First-principles data

mTASK gives N-site P (site 1 of 4) in Sr2TaN3 (space group C2/c) (1 in 12) a calculated largest eigenvalue gap in the neighborhood of the Fermi level of 3.137 eV and a calculated HOMO-LUMO gap of 3.137 eV.
mBEEF predicts that defect chalcopyrite CoGa2S4 has a calculated largest eigenvalue gap in the neighborhood of the Fermi level of 1.502 eV and a calculated HOMO-LUMO gap of 1.502 eV.
DD-RSH-CAM predicts that neutral interstitial Cu in BaP2O4H4 (space group Ccce) (44-atom cell) has a calculated largest eigenvalue gap in the neighborhood of the Fermi level of 4.854 eV, a calculated HOMO-LUMO gap of 2.918 eV, a net magnetic moment of the simulation cell (spin only) of 1 μ_B and a max. atomic spin moment m_s of 0.057 μ_B.
GAM predicts that enargite (Cu3AsS4) has a calculated largest eigenvalue gap in the neighborhood of the Fermi level of 1.193 eV and a calculated HOMO-LUMO gap of 0.285 eV. Measurements on it find a band gap of 1.24 eV.
DD-r2SCANH gives BaMgSiS4 (space group P21/m) a calculated largest eigenvalue gap in the neighborhood of the Fermi level of 4.316 eV and a calculated HOMO-LUMO gap of 4.316 eV.
r2SCAN+D3(BJ) gives cubic CaSiO3 perovskite a calculated largest eigenvalue gap in the neighborhood of the Fermi level of 5.047 eV and a calculated HOMO-LUMO gap of 5.047 eV.
hybrid DFT (HSE06) gives Cu substituting for Cr in InCrBF6 (space group P1) (1 in 4) a calculated largest eigenvalue gap in the neighborhood of the Fermi level of 2.339 eV, a calculated HOMO-LUMO gap of 1.010 eV, a net magnetic moment of the simulation cell (spin only) of 13 μ_B and a max. atomic spin moment m_s of 3.702 μ_B.
DFT (r2SCAN) gives a 2D form of CuBiSeTe a calculated largest eigenvalue gap in the neighborhood of the Fermi level of 0.568 eV and a calculated HOMO-LUMO gap of 0.568 eV.
hybrid DFT (HSE06) predicts that Al6P3AsSb2 (space group P3m1) has a calculated largest eigenvalue gap in the neighborhood of the Fermi level of 0.774 eV and a calculated HOMO-LUMO gap of 0.774 eV.
hybrid DFT (HSE06) predicts that In2Ga5As6Sb (space group Imm2) has a calculated largest eigenvalue gap in the neighborhood of the Fermi level of 0.464 eV and a calculated HOMO-LUMO gap of 0.464 eV.
mTASK gives GaPO2S2 (space group P1) a calculated largest eigenvalue gap in the neighborhood of the Fermi level of 4.542 eV and a calculated HOMO-LUMO gap of 4.542 eV.
DFT (LDA) gives N-site Se in AgCNS (space group Pnnm) (25% Se) (remark: doubtful) a calculated largest eigenvalue gap in the neighborhood of the Fermi level of 0.942 eV. In experiments on AgCNS (C2/c), the band gap is 3.4 eV (powder, nanostructure, diffuse reflectance).
hybrid DFT (HSE06) gives Al7P6Sb (space group R3) a calculated largest eigenvalue gap in the neighborhood of the Fermi level of 2.097 eV and a calculated HOMO-LUMO gap of 2.097 eV.
DFT (r2SCAN) gives K3GeSe3 (space group C2/m) a calculated largest eigenvalue gap in the neighborhood of the Fermi level of 2.322 eV and a calculated HOMO-LUMO gap of 2.322 eV.
DFT (r2SCAN) predicts that Ga3AlAs2Sb2 (space group Cmm2) has a calculated largest eigenvalue gap in the neighborhood of the Fermi level of 0.460 eV and a calculated HOMO-LUMO gap of 0.460 eV.
HISS gives Te-site Se (site 1 of 6) in In3SbTe6 (space group P21/m) (1 in 24) a calculated largest eigenvalue gap in the neighborhood of the Fermi level of 0.597 eV and a calculated HOMO-LUMO gap of 0.597 eV.
N12-SX predicts that a neutral Cd antisite on the Hg site (site 1 of 3) in MgCdHg6S8 (space group P-42m) (32-atom cell) has a calculated largest eigenvalue gap in the neighborhood of the Fermi level of 1.208 eV and a calculated HOMO-LUMO gap of 1.208 eV.
LMBJ gives a neutral native Se interstitial in MgAl2Se4 (space group I-4) (56-atom cell) a calculated largest eigenvalue gap in the neighborhood of the Fermi level of 2.919 eV and a calculated HOMO-LUMO gap of 2.919 eV.
hybrid DFT (HSE06) predicts that S-site Cl (3-fold site) in HfSnS2Se2 (space group C2) (1 in 8) has a calculated largest eigenvalue gap in the neighborhood of the Fermi level of 0.489 eV and a calculated HOMO-LUMO gap of 0.000 eV.
hybrid DFT (HSE06) predicts that Ga substituting for Si (site 1 of 2) in Y2Si2O7 (space group P21/m) (1 in 8) has a calculated largest eigenvalue gap in the neighborhood of the Fermi level of 5.119 eV, a calculated HOMO-LUMO gap of 1.571 eV, a net magnetic moment of the simulation cell (spin only) of 1 μ_B and a max. atomic spin moment m_s of 0.448 μ_B.
B1WC gives a neutral Sb-site vacancy in AuSbS2 (space group P-1) (32-atom cell) a calculated largest eigenvalue gap in the neighborhood of the Fermi level of 1.018 eV, a calculated HOMO-LUMO gap of 0.764 eV, a net magnetic moment of the simulation cell (spin only) of 1 μ_B and a max. atomic spin moment m_s of 0.212 μ_B.
HISS gives In-site Ga in In4AlAs5 (space group I-4) (1 in 16) a calculated largest eigenvalue gap in the neighborhood of the Fermi level of 1.384 eV and a calculated HOMO-LUMO gap of 1.384 eV.
DD-RSH-CAM predicts that LaBSiO5 (space group P31) has a calculated largest eigenvalue gap in the neighborhood of the Fermi level of 9.156 eV and a calculated HOMO-LUMO gap of 9.156 eV.
HSEsol predicts that N substituting for P in MgGeP2 (space group I-42d) (1 in 16) has a calculated largest eigenvalue gap in the neighborhood of the Fermi level of 1.805 eV and a calculated HOMO-LUMO gap of 1.805 eV. As measured, undoped MgGeP2 (sphalerite, F-43m) has a band gap of 2.0 eV.